Simulation summary

PET-OMAD-S (machine-learned potential) gives ordered PbTe0.5S0.5 (space group #123) (remark: without LO-TO splitting) a top optical phonon of 97 cm⁻¹.
DFT (LDA) gives ordered In0.25Ga0.75N (space group #6) (uniaxially strained by +1% along [010]) a mean electron mass of 0.10 electron masses.
DFT (PBEsol) predicts that the iron cobalt telluride FeCoTe2 (space group #44) (ε_biax = +2.4% in the (001) plane) has a longest distance from Te to its first shell of neighbours of 2.682 Å and a strain normal to the (001) plane of -1.845 %.
DFT (LDA) predicts that Cs2SnBr3I3 (space group Fmm2) has an energy of formation of -1.41 eV per atom.
WC predicts that the hafnium zirconium titanium selenide HfZr2TiSe8 (space group #111) has a lowest optical phonon at the zone centre (negative if imaginary) of -57.32 cm⁻¹.
WC gives BaAlBO3F2 (space group #190) (uniaxially strained by +0.75% along [0001]) a mean electron mass of 0.45 electron masses.
DFT (PBE) predicts that wurtzite ZnTe (space group P63mc) has a volume of 29.5 Å³ per atom. In the lab, ZnTe (P63mc) shows a volume of 27.59 Å³/atom (diffraction).
mBJ gives Ge2CO6 (space group #21) (constrained to the Si2CO6 lattice) a calculated smallest direct gap of 6.766 eV.
PW91 gives Co7Si4 (space group P-6m2) a volume of 11.4 Å³ per atom.
DFT (PBE) gives Li2TaNbO6 (space group R3) an energy of formation of -2.77 eV per atom.
DFT (PBEsol) gives ordered AlP0.5As0.5 (space group #160) (uniaxially strained by -1.5% along [0001]) an energy relative to the unstrained cell of 2.099 meV/atom and a uniaxial stress, positive in tension of -2.032 GPa.
WC gives ordered AlP0.75Sb0.25 (space group #8) (sheared by +2.4% between the [010] and [001] axes) a calculated band gap of 0.57 eV.